With GGA-PBE, we obtain for CuInIr4O8 [F-43m] (+2.4% uniaxial strain along [110], other dimensions held) a DOS near EF (about ±0.4 eV) of 0.358 states/eV per atom, a strain energy of 3.886 meV per atom and an applied uniaxial stress (σ > 0 for tension) of 4.435 GPa.
With GGA-PBE, we obtain for MnSe [P63/mmc] (+1.5% biaxial strain in the (10-10) plane) a wavenumber of the lowest-lying optical phonon at the Brillouin zone centre (negative if imaginary) of 73.48 cm^-1.
With r2SCAN+D3(BJ), we obtain for SrHgPBr [Pmm2] (+2% [010] uniaxial strain) a calculated lowest direct bandgap of 1.057 eV.
Calculations on CaCu5-type YCo5 with WC yield a magnetic moment of 1.1 μB per atom. Measurements on it find a saturation moment per atom of 1.35 μB.
With GGA-PBEsol, we obtain for MgCd2ZnSe4 [Amm2] a cell parameter a of 4.195 angstrom, a lattice parameter b of 8.410 angstrom, a unit-cell parameter c of 11.86 angstrom, a ρ of 5.004 g/cm3, an avg. NN distance rNN of 2.522 angstrom and a shortest center-to-vertex distance in the Cd coordination polyhedron of 2.613 angstrom.
Calculations on HfZrS4 [C2/m] (-1% biaxial strain in the (100) plane) with PBE+D3(BJ) yield a cell parameter a of 13.07 angstrom, a lattice parameter b of 3.581 angstrom, a unit-cell parameter c of 6.200 angstrom, a ρ of 5.171 g/cm3, an avg. NN distance rNN of 2.532 angstrom and a shortest center-to-vertex distance in the Hf coordination polyhedron of 2.527 angstrom.
Calculations on plumbous oxide [Pmn21] (+1.6% (010) biaxial strain, out-of-plane dimension fixed) with rev-vdW-DF2 yield a strain energy of 1.741 meV per atom and an average in-plane stress (tensile positive) of 1.191 GPa.
With GW (G0W0@PBEsol), we obtain for SnSSe [P-3m1] a calculated band gap of 1.2 eV. Experiment gives SnSSe (alloy, P-3m1) a band gap of 1.59 eV (nanostructure, diffuse reflectance).
Calculations on YScGa4N6 [Cm] with GGA-PBE yield a mean atomic volume of 13 Å³/atom.
With GGA-PBEsol, we obtain for MnPd2 [Pnma] a d_max from Pd to its first coordination shell of 2.782 angstrom.
With EAM (force field), we obtain for Ta3Mo [P4/mmm] (-2.25% (001) biaxial strain, out-of-plane dimension fixed) a wavenumber of the lowest-lying optical phonon at the Brillouin zone centre (negative if imaginary) of 80.85 cm^-1.
Calculations on Gd3CSb [Pm-3m] with PET-OMat-S (machine-learned potential) yield a G_Hill of 49.72 GPa, a Young's modulus E in the Hill approximation of 122.2 GPa, an elastic stiffness coefficient c11 of 166.5 GPa, an elastic stiffness coefficient c12 of 29.17 GPa and an elastic stiffness coefficient c44 of 39.97 GPa.
With MACE-MPA-0 (machine-learned potential), we obtain for WGeSi [Fdd2] (remark: without LO-TO splitting) a highest optical phonon frequency at Γ of 317 cm^-1.
Calculations on silicon(IV) oxide [Pccn] with HSE06@PBE yield a calculated lowest direct bandgap of 7.557 eV. As measured, SiO2 (P42/mnm) has an optical gap of 8.75 eV (single crystal, 290 K, optical absorption threshold).
With PET-OMat-S (machine-learned potential), we obtain for BaPbSn2O6 [Amm2] (under biaxial strain of +1.6% in the (001) plane) a strain energy of 5.914 meV per atom and an average in-plane stress (tensile positive) of 3.957 GPa.
With GGA-PBE, we obtain for PdCo3 [R-3m] a mean atomic volume of 12 Å³/atom.
With r²SCAN, we obtain for Cu2SnBi [P-6m2] (remark: doubtful) an average vF of 8.960 10⁵ m/s.
Calculations on V2TiC3 [P-3m1] (at the lattice parameters of Ta2TiC3) with revPBE yield a DOS near EF (about ±0.2 eV) of 0.516 states/eV per atom.
With MACE-MPA-0 (machine-learned potential), we obtain for HfZrTi2O8 [Pmm2] a mean atomic volume of 10 Å³/atom.
With r²SCAN, we obtain for a nanosheet of ScTeCl (at the lattice parameters of GaTeCl) (remark: doubtful) an average distance from the Sc site to its first coordination shell of 2.269 angstrom.
With GGA-PBEsol, we obtain for CaAl2ZrO6 [R32] a CBM effective mass of 1.79 m₀.
With GGA-PBE, we obtain for GeSi3O8 [C2/m] (-1% biaxial strain in the (010) plane) a mean atomic volume of 8 Å³/atom.
Calculations on SrCaHf2O6 [P4/mmm] with GGA-PBE yield a mean atomic volume of 14 Å³/atom.
With GGA-PBE, we obtain for MnFeCoNi [P2/m] a shortest center-to-vertex distance in the Mn coordination polyhedron of 2.473 angstrom and a d_max from Mn to its first coordination shell of 2.507 angstrom.